| Formula | Symmetry | System | experiment | Functional | Remark | Result |
|---|---|---|---|---|---|---|
| In3Ga2Sb5 | R3m | - | - | DFT-PBEsol | - | E_f -0.1 eV/atom |
| Cu2CdPbSe4 | P4mm | - | - | r²SCAN+rVV10 | - | electronic density of states near the Fermi level (within about 0.2 eV) 0.410 states/eV per atom |
| La2Si2O7 | P21/m | - | - | r²SCAN+D3(BJ)-ATM | without LO-TO splitting | highest optical phonon frequency at Γ 1031 cm-1 |
| Fe3NiSb4 | P2/m | - | - | rSCAN | doubtful: it includes the strain energy of another functional's geometry | E_f 0.1 eV/atom |
| ordered In0.5Ga0.5N | P3m1 | (0001) biaxial strain, ε = -0.75% | - | DFT (LDA) | - | volume 13 Å3/atom |
| SiPd | I-4m2 | - | SiPd (MnP type, Pnma): density 7.62 g/cm³ (X-ray density) | DFT-PBE | - | mass per unit volume 7.068 g cm⁻³; nearest-neighbor distance averaged over all atoms 2.511 Å; unit-cell parameter a 4.838 Å; unit-cell edge length c 2.700 Å; mean Pd-site bond distance (CN = 6) 2.574 Å |
| CaCo2CO | Fmmm | at 2 gigapascals | - | DFT-PBE | - | electronic density of states near the Fermi level (within about 0.2 eV) 0.487 states/eV per atom |
| Al2ScN3 | P3m1 | +4.5% uniaxial strain along [1-100] | - | AM05 | - | calculated VBM–CBM gap 3.1 eV |
| GaAl2P2As | Imm2 | - | - | GFN1-xTB (tight binding) | - | volume 22 Å3/atom |
| B1 BaS | - | - | static permittivity 11.3 | DFT-PBE | - | ε(0) 15 |
| Mg4PI5 | P-62m | - | - | DFT-PBE | - | effective mass of electrons 0.23 mₑ |
| PtNiSi4 | R-3m | - | - | DFT-r2SCAN | - | electronic density of states near the Fermi level (within about 0.2 eV) 0.305 states/eV per atom |
| ordered Sn0.5Si0.5O2 | P63mc | - | - | SevenNet-l3i5 (machine-learned potential) | - | E_f -2.0 eV/atom |
| In2AlGaAs3Sb | Pmm2 | - | - | DFT-PBEsol | - | calculated VBM–CBM gap 0.2 eV |
| Y6ScAlN8 | C2/m | - | - | PET-OMAD-S (machine-learned potential) | - | GH 110.4 GPa; polycrystalline Young's modulus (Hill) 272.8 GPa |
| Li2NbAsO6 | R3 | - | - | DFT-r2SCAN | - | effective mass of electrons 1.10 mₑ |
| ScZn2SbO6 | Fm-3m | - | - | MACE-MPA-0 (machine-learned potential) | - | lowest Γ-point phonon frequency excluding acoustic modes (imaginary reported as negative) -327.0 cm-1 |
| La2FeSiO6 | P-1 | - | - | PW91 | not the ground state | largest local magnetic moment (spin contribution) 3.477 Bohr magnetons |
| Co2SiO4 | Fd-3m | - | Co2SiO4 (Pnma): volume 10.54 Å³/atom (diffraction) | DFT-PBE | - | volume 10 Å3/atom |
| InPS4 | I-4 | +3% uniaxial strain along [001] | unstrained InPS4 (I-4): volume 23.87 Å³/atom (diffraction) | DFT-PBE | - | volume 26 Å3/atom |
| TiW | P4/mmm | - | - | DFT-PBEsol | - | volume 16 Å3/atom |
| Gd2O2Se | I4/mmm | on the lattice of Gd2O2Te | - | DFT-PBEsol | - | largest local magnetic moment (spin contribution) 6.779 Bohr magnetons |
| Ti2Ta2VN5 | I4mm | - | - | PET-OMat-S (machine-learned potential) | without LO-TO splitting | highest optical phonon frequency at Γ 655 cm-1 |
| SnSSe | - | atomically thin sheet | - | DFT-PBEsol | doubtful | electron affinity χ 5.8 eV |